Compound & Space group & System & Functional & Result & lab value \\
\hline
Ge5Si & P3m1 & - & DFT-PBEsol & a-axis lattice constant 3.991 angstrom; c 9.761 angstrom; crystallographic density Dx 4.826 g/cm³; mean nearest-neighbour distance 2.431 angstrom; shortest Ge–neighbor distance in the first coordination shell 2.405 angstrom; distance from Ge to its farthest first-shell neighbor 2.465 angstrom & - \\
ScAu2 & I4/mmm & - & DFT-PBEsol & a-axis lattice constant 3.508 angstrom; c 8.693 angstrom; crystallographic density Dx 13.62 g/cm³; mean nearest-neighbour distance 2.850 angstrom & a = 3.508, c = 8.725 Å (MoSi2 type) \\
Ni3Pb2S2 & R-3m & - & DFT-PBEsol & a-axis lattice constant 5.554 angstrom; c 13.52 angstrom; crystallographic density Dx 9.029 g/cm³; mean nearest-neighbour distance 2.336 angstrom & a = 5.565, c = 13.631 Å (shandite), density = 8.72 g/cm³ (shandite) \\
bcc vanadium & - & - & DFT-PBEsol & a-axis lattice constant 2.958 angstrom; crystallographic density Dx 6.540 g/cm³; mean nearest-neighbour distance 2.561 angstrom; average distance d_avg from V to the 8 nearest atoms 2.561 angstrom & a = 3.028 Å (bcc), density = 6.1 g/cm³ (bcc) \\
rock-salt titanium nitride & - & - & DFT-PBEsol & a-axis lattice constant 4.206 angstrom; crystallographic density Dx 5.522 g/cm³; mean nearest-neighbour distance 2.103 angstrom & a = 4.242 Å (cubic), density = 5.43 g/cm³ (theoretical (fully dense) value) \\
rock-salt lithium fluoride & - & - & DFT-PBEsol & a-axis lattice constant 4.003 angstrom; crystallographic density Dx 2.686 g/cm³; mean nearest-neighbour distance 2.002 angstrom; shortest F–neighbor distance in the first coordination shell 2.002 angstrom; distance from F to its farthest first-shell neighbor 2.002 angstrom & a = 4.027 Å (single crystal, from 2d spacing of (200) planes), density = 2.64 g/cm³ (single crystal, 295.4 K) \\
rutile magnesium fluoride & P4_2/mnm & - & DFT-PBEsol & a-axis lattice constant 4.625 angstrom; c 3.055 angstrom; crystallographic density Dx 3.166 g/cm³; mean nearest-neighbour distance 1.984 angstrom; shortest Mg–neighbor distance in the first coordination shell 1.984 angstrom; distance from Mg to its farthest first-shell neighbor 1.997 angstrom & a = 4.621, c = 3.05 Å (sellaite, rutile type, 291 K, X-ray diffraction), density = 3.148 g/cm³ (sellaite) \\
TaP (tantalum phosphide) & I4_1md & - & DFT-PBEsol & a-axis lattice constant 3.311 angstrom; c 11.29 angstrom; crystallographic density Dx 11.38 g/cm³; mean nearest-neighbour distance 2.511 angstrom & a = 3.319, c = 11.341 Å (NbAs type), density = 11.15 g/cm³ (tetragonal) \\
MoSi2-type TaNi2 & - & - & DFT-PBEsol & a-axis lattice constant 3.135 angstrom; c 7.793 angstrom; crystallographic density Dx 12.93 g/cm³; mean nearest-neighbour distance 2.569 angstrom & a = 3.154, c = 7.905 Å (diffraction) \\
CdAs2 (cadmium diarsenide) & I4_122 & under 1.5 GPa pressure & DFT-PBEsol & a-axis lattice constant 7.847 angstrom; c 4.657 angstrom; crystallographic density Dx 6.075 g/cm³; mean nearest-neighbour distance 2.520 angstrom; shortest Cd–neighbor distance in the first coordination shell 2.663 angstrom; distance from Cd to its farthest first-shell neighbor 2.663 angstrom & CdAs2 (tetragonal, I4122) at ambient pressure: a = 7.95, c = 4.68 Å, density = 5.88 g/cm³ \\
BeZn2S2Se & P3m1 & ε_biax = +1.5% in the (0001) plane & DFT-PBEsol & a-axis lattice constant 3.792 angstrom; c 9.132 angstrom; crystallographic density Dx 4.130 g/cm³; mean nearest-neighbour distance 2.241 angstrom; shortest Zn–neighbor distance in the first coordination shell 2.308 angstrom; distance from Zn to its farthest first-shell neighbor 2.424 angstrom & - \\
Sc2GaN3 & I4/mmm & - & DFT-PBEsol & a-axis lattice constant 3.122 angstrom; c 13.13 angstrom; crystallographic density Dx 5.233 g/cm³; mean nearest-neighbour distance 2.151 angstrom & - \\